Calculated properties

Compound & Space group & System & measured & Method & Remark & Result \\
\hline
trigonal Co$_2$Ni$_2$SiGe & P3m1 & - & - & PET-OMat-S (machine-learned potential) & - & shear modulus (Hill average) 44.54 GPa; Young's modulus (Hill average) 124.3 GPa; elastic constant C11 311.3 GPa; elastic constant C12 216.0 GPa; elastic constant C13 103.8 GPa; elastic constant C33 326.4 GPa \\
tetragonal Ga$_5$P$_2$As$_2$Sb & I-4m2 & - & - & PET-OMAD-S (machine-learned potential) & - & shear modulus (Hill average) 36.68 GPa; Young's modulus (Hill average) 92.72 GPa; elastic constant C11 122.1 GPa; elastic constant C12 26.25 GPa; elastic constant C13 48.29 GPa; elastic constant C33 99.46 GPa \\
tetragonal Cd$_2$Co$_3$Ni$_3$C$_2$ & P-4m2 & - & - & PET-OMat-S (machine-learned potential) & - & shear modulus (Hill average) 72.44 GPa; Young's modulus (Hill average) 193.0 GPa; elastic constant C11 317.1 GPa; elastic constant C12 130.3 GPa; elastic constant C13 128.5 GPa; elastic constant C33 315.2 GPa \\
B3PAsSb & P3m1 & - & - & PET-MAD-S 1.6 (machine-learned potential) & - & shear modulus (Hill average) 109.3 GPa; Young's modulus (Hill average) 258.2 GPa; elastic constant C11 289.5 GPa; elastic constant C12 63.53 GPa; elastic constant C13 43.85 GPa; elastic constant C33 330.5 GPa \\
monoclinic ScTaO$_4$ & Pc & - & - & SevenNet-0 (machine-learned potential) & - & shear modulus (Hill average) 77.06 GPa; Young's modulus (Hill average) 195.0 GPa; Poisson's ratio (Hill average) 0.266; longitudinal speed of sound in a polycrystal 5.804 km/s; transverse speed of sound in a polycrystal 3.279 km/s; elastic Debye temperature 485.4 K \\
trigonal Ga$_5$AlAs$_5$P & P3m1 & - & - & GFN1-xTB (tight binding) & - & shear modulus (Hill average) 26.43 GPa; Young's modulus (Hill average) 67.17 GPa; elastic constant C11 91.87 GPa; elastic constant C12 35.12 GPa; elastic constant C13 18.40 GPa; elastic constant C33 111.7 GPa \\
Ir2Au2Ga3Al3 & Pm & - & - & PET-MAD-S 1.6 (machine-learned potential) & - & shear modulus (Hill average) 55.02 GPa; Young's modulus (Hill average) 145.1 GPa \\
orthorhombic CdZr$_2$NiIn & Cmmm & - & - & PET-OMat-S (machine-learned potential) & - & shear modulus (Hill average) 44.49 GPa; Young's modulus (Hill average) 115.5 GPa; Poisson's ratio (Hill average) 0.298; longitudinal speed of sound in a polycrystal 4.456 km/s; transverse speed of sound in a polycrystal 2.392 km/s; elastic Debye temperature 292.9 K \\
Pd5CuSn6 & P-3m1 & - & - & PET-OMat-S (machine-learned potential) & - & shear modulus (Hill average) 20.71 GPa; Young's modulus (Hill average) 57.77 GPa; elastic constant C11 99.21 GPa; elastic constant C12 82.35 GPa; elastic constant C13 85.02 GPa; elastic constant C33 132.4 GPa \\
InGaPSb & Pmm2 & - & - & PBE+D3(BJ) & - & shear modulus (Hill average) 29.37 GPa; Young's modulus (Hill average) 75.12 GPa; Poisson's ratio (Hill average) 0.279; Vickers hardness (empirical estimate) 4.435 GPa; longitudinal speed of sound in a polycrystal 4.320 km/s; transverse speed of sound in a polycrystal 2.392 km/s \\
orthorhombic YHfNbAl & Pmm2 & - & - & PET-OMat-S (machine-learned potential) & - & shear modulus (Hill average) 13.37 GPa; Young's modulus (Hill average) 38.04 GPa; Poisson's ratio (Hill average) 0.423; longitudinal speed of sound in a polycrystal 3.675 km/s; transverse speed of sound in a polycrystal 1.343 km/s; elastic Debye temperature 162.8 K \\
orthorhombic Na$_3$PS$_2$Se$_2$ & Fmm2 & - & - & PET-OMAD-S (machine-learned potential) & - & shear modulus (Hill average) 11.32 GPa; Young's modulus (Hill average) 29.08 GPa \\
tetragonal GaPO$_4$ & I-4 & on the lattice of AlPO4 & - & MACE-MPA-0 (machine-learned potential) & - & shear modulus (Hill average) 20.41 GPa; Young's modulus (Hill average) 47.54 GPa; elastic constant C11 60.91 GPa; elastic constant C12 -12.77 GPa; elastic constant C13 17.64 GPa; elastic constant C33 51.04 GPa \\
cubic LaIn$_3$ & Pm-3m & - & - & PBEsol & - & shear modulus (Hill average) 33.59 GPa; Young's modulus (Hill average) 84.93 GPa; elastic constant C11 99.77 GPa; elastic constant C12 40.10 GPa; elastic constant C44 36.36 GPa; Poisson's ratio (Hill average) 0.264 \\
YScGaN3 & P3m1 & - & - & PBEsol & - & shear modulus (Hill average) 80.10 GPa; Young's modulus (Hill average) 211.3 GPa; elastic constant C11 347.2 GPa; elastic constant C12 140.1 GPa; elastic constant C13 100.3 GPa \\
fcc Cu & - & - & shear modulus 45.5 GPa (polycrystal, 293 K), Young's modulus 124 GPa (fcc), C11 168.4 GPa (single crystal, 300 K), C12 121 GPa (fcc, single crystal, 298 K), C44 75 GPa (single crystal, 300 K), Poisson's ratio 0.34 (polycrystal, 295 K) & PBE+D3(BJ) & doubtful & shear modulus (Hill average) 64.15 GPa; Young's modulus (Hill average) 170.5 GPa; elastic constant C11 209.4 GPa; elastic constant C12 144.8 GPa; elastic constant C44 101.3 GPa; Poisson's ratio (Hill average) 0.329 \\
tetragonal Co$_2$FeZn & P4/mmm & - & - & MACE-MPA-0 (machine-learned potential) & - & shear modulus (Hill average) 85.18 GPa; Young's modulus (Hill average) 218.7 GPa; elastic constant C11 243.9 GPa; elastic constant C12 143.4 GPa; elastic constant C13 132.9 GPa; elastic constant C33 216.6 GPa \\
trigonal CoPd$_2$Si$_6$ & P-3m1 & - & - & SevenNet-l3i5 (machine-learned potential) & doubtful: it relaxed to a cell whose proportions differ from the given one's by over 8% & shear modulus (Hill average) 17.30 GPa; Young's modulus (Hill average) 49.70 GPa; elastic constant C11 150.1 GPa; elastic constant C12 113.1 GPa; elastic constant C13 119.5 GPa; elastic constant C33 163.6 GPa \\
trigonal CdZn$_3$S$_3$Se & P3m1 & - & - & PET-MAD-S 1.6+D3(BJ) (machine-learned potential) & - & shear modulus (Hill average) 26.35 GPa; Young's modulus (Hill average) 70.13 GPa; elastic constant C11 104.4 GPa; elastic constant C12 52.25 GPa; elastic constant C13 43.87 GPa; elastic constant C33 134.1 GPa \\
rhombohedral Cd$_2$Zn$_3$S$_3$Se$_2$ & R3m & - & - & MACE-MPA-0+D3(BJ) (machine-learned potential) & - & shear modulus (Hill average) 15.68 GPa; Young's modulus (Hill average) 43.31 GPa; elastic constant C11 86.59 GPa; elastic constant C12 47.31 GPa; elastic constant C13 41.47 GPa; elastic constant C33 115.8 GPa \\
monoclinic SnGe$_2$Si$_3$N$_8$ & Pm & - & - & PET-OMat-S (machine-learned potential) & - & shear modulus (Hill average) 74.35 GPa; Young's modulus (Hill average) 191.8 GPa; Poisson's ratio (Hill average) 0.290; Vickers hardness (empirical estimate) 11.23 GPa; longitudinal speed of sound in a polycrystal 7.506 km/s; transverse speed of sound in a polycrystal 4.085 km/s \\
TlCuTiN2 & P-4m2 & - & - & PET-MAD-S 1.6 (machine-learned potential) & - & shear modulus (Hill average) 32.02 GPa; Young's modulus (Hill average) 84.20 GPa; elastic constant C11 163.0 GPa; elastic constant C12 93.70 GPa; elastic constant C13 36.71 GPa; elastic constant C33 85.69 GPa \\
NbHfO4 & Cmmm & - & - & MACE-MPA-0 (machine-learned potential) & - & shear modulus (Hill average) 74.13 GPa; Young's modulus (Hill average) 199.0 GPa; Poisson's ratio (Hill average) 0.342; longitudinal speed of sound in a polycrystal 6.466 km/s; transverse speed of sound in a polycrystal 3.168 km/s; elastic Debye temperature 455.6 K \\
cubic perovskite PbMoO3 & Pm-3m & on the lattice of BaMoO3 & - & PET-MAD-S 1.6 (machine-learned potential) & - & shear modulus (Hill average) 49.74 GPa; Young's modulus (Hill average) 135.6 GPa; elastic constant C11 238.4 GPa; elastic constant C12 129.0 GPa; elastic constant C44 46.69 GPa; Poisson's ratio (Hill average) 0.363 \\
hexagonal HgBiO$_2$ & P6$_3$/mmc & - & - & SevenNet-l3i5 (machine-learned potential) & - & shear modulus (Hill average) 18.12 GPa; Young's modulus (Hill average) 50.50 GPa; elastic constant C11 101.8 GPa; elastic constant C12 54.23 GPa; elastic constant C13 60.33 GPa; elastic constant C33 186.4 GPa \\
trigonal InGaAlP$_3$ & P3m1 & on the lattice of InGaAlAs3 & - & PET-MAD-S 1.6+D3(BJ) (machine-learned potential) & - & shear modulus (Hill average) 38.77 GPa; Young's modulus (Hill average) 91.94 GPa; elastic constant C11 105.0 GPa; elastic constant C12 23.95 GPa; elastic constant C13 15.74 GPa; elastic constant C33 118.2 GPa \\
rhombohedral Hf$_5$Al$_2$C$_3$ & R-3m & - & - & SevenNet-l3i5 (machine-learned potential) & - & shear modulus (Hill average) 73.50 GPa; Young's modulus (Hill average) 187.9 GPa; elastic constant C11 254.3 GPa; elastic constant C12 100.6 GPa; elastic constant C13 90.61 GPa; elastic constant C33 208.1 GPa \\
Al2BAs3 & P3m1 & on the lattice of Ga2BAs3 & - & CHGNet 0.3.0 (machine-learned potential) & - & shear modulus (Hill average) 9.62 GPa; Young's modulus (Hill average) 27.56 GPa; elastic constant C11 74.51 GPa; elastic constant C12 62.71 GPa; elastic constant C13 57.61 GPa; elastic constant C33 111.0 GPa \\
trigonal Cd$_2$ZnS$_3$ & P3m1 & on the lattice of Cd2ZnSe3 & - & PET-OMAD-S (machine-learned potential) & - & shear modulus (Hill average) 21.91 GPa; Young's modulus (Hill average) 54.03 GPa; elastic constant C11 64.31 GPa; elastic constant C12 20.02 GPa; elastic constant C13 14.32 GPa; elastic constant C33 78.23 GPa \\
trigonal Hg$_2$AsI & P3m1 & - & - & PET-MAD-S 1.6 (machine-learned potential) & - & shear modulus (Hill average) 7.52 GPa; Young's modulus (Hill average) 20.65 GPa; elastic constant C11 55.00 GPa; elastic constant C12 31.91 GPa; elastic constant C13 8.81 GPa; elastic constant C33 43.45 GPa \\
tetragonal Mg$_2$CdZnO$_4$ & P4mm & - & - & MACE-MPA-0 (machine-learned potential) & - & shear modulus (Hill average) 47.79 GPa; Young's modulus (Hill average) 126.6 GPa; elastic constant C11 267.8 GPa; elastic constant C12 79.54 GPa; elastic constant C13 109.6 GPa; elastic constant C33 103.8 GPa \\
Fe2PtNi & Cmmm & - & - & MACE-MPA-0 (machine-learned potential) & - & shear modulus (Hill average) 84.58 GPa; Young's modulus (Hill average) 221.7 GPa \\